Calculated properties

1. Mg2CdZnS4 (space group R3m): DFT-HSE06 volume 18 Å³ per atom
2. double perovskite cesium sodium indium chloride: AM05 volume 30 Å³ per atom
3. wurtzite indium arsenide (space group #186): GFN1-xTB (tight binding) volume 28 Å³ per atom [experiment: InAs (F-43m): volume = 27.79 Å³/atom (diffraction)]
4. SnGe3Si6 (space group #44), +3% biaxial strain parallel to (100): BEEF-vdW volume 24 Å³ per atom
5. MgLa2TiO6 (magnesium lanthanum titanium oxide) (space group #12), uniaxial [001] strain of +2.4%: DFT-r2SCAN volume 12 Å³ per atom [experiment: unstrained MgLa2TiO6 (P21/c): volume = 12.10 Å³/atom (diffraction)]
6. MnWB4 (manganese tungsten boride) (space group #71): DFT-HSE06 (remark: doubtful) volume 9 Å³ per atom
7. RaBe2AsP (space group #63): DFT-PBEsol volume 19 Å³ per atom
8. Ga3AlBN5 (space group #160): HISS+SOC volume 10 Å³ per atom
9. La3PS2 (space group #71): MS1 volume 26 Å³ per atom
10. LaYPd2 (space group Amm2): GAM (remark: doubtful: it relaxed to a cell whose proportions differ from the given one's by over 8%) volume 25 Å³ per atom
11. layered LiRhO2 (space group R-3m): DFT-PBEsol volume 9 Å³ per atom
12. SiGe (space group #187): PET-OMat-S (machine-learned potential) volume 22 Å³ per atom
13. intermetallic Ti4Fe (space group #87), under an applied pressure of 6 GPa: DFT-PBEsol volume 14 Å³ per atom
14. MgCdNb2S7 (magnesium cadmium niobium sulfide) (space group #5): WC volume 24 Å³ per atom
15. Nb2AlSiGe (space group #44): DFT-HSE06 volume 16 Å³ per atom
16. intermetallic PtZn2Cu4 (space group #139): r2SCAN+SOC volume 14 Å³ per atom
17. Fe2AlSi (space group P4/mmm), -3.6% biaxial strain in the (100) plane: SCAN volume 10 Å³ per atom
18. Ga2AlN2P (space group #44), +1.5% biaxial strain parallel to (100): r2SCAN+D4 volume 14 Å³ per atom
19. ScGeSe3 (space group #148): r2SCAN+D3(BJ) volume 25 Å³ per atom
20. Zr2SiGeTeSe (space group #25): SG4 (remark: doubtful: it relaxed to a cell whose proportions differ from the given one's by over 8%) volume 20 Å³ per atom
21. B7P2Bi3Sb2 (space group #160): DFT-PBEsol volume 17 Å³ per atom
22. Bi3S3O2 (space group #139), +2.4% biaxial strain parallel to (001): PET-OMat-S+D3(BJ) (machine-learned potential) volume 21 Å³ per atom [experiment: unstrained Bi3S3O2 (I4/mmm): volume = 20.31 Å³/atom (diffraction)]
23. Ti6ZnGa (space group Pm-3): PET-OMAD-S (machine-learned potential) volume 15 Å³ per atom
24. 3R-tungsten disulfide (space group #160): PET-OMAD-S+D3(BJ) (machine-learned potential) volume 16 Å³ per atom [experiment: volume = 17.74 Å³/atom (diffraction)]